Crystal, Symmetry, Case, Functional, Volume [Å³ per atom], measured
orthorhombic TiOsSi, #46, -, r²SCAN, 14, -
monoclinic Rb2ZrTe3, #14, -, r²SCAN, 40, -
cubic SrMoO3, Pm-3m, -, r²SCAN, 13, -
rhombohedral Hf2Os3Al, #166, -, r²SCAN, 16, -
Ca2N, R-3m, -, rev-vdW-DF2, 23, "volume = 24.02 Å³/atom (298 K, diffraction)"
cubic ScPd2Sb, #225, -, r²SCAN, 18, -
Ag4Ga3Sb(SO4)8, Cm, no spin, r2SCANh, 13, -
HgGaSbTe, Pmn21, -, r2SCAN+rVV10, 31, -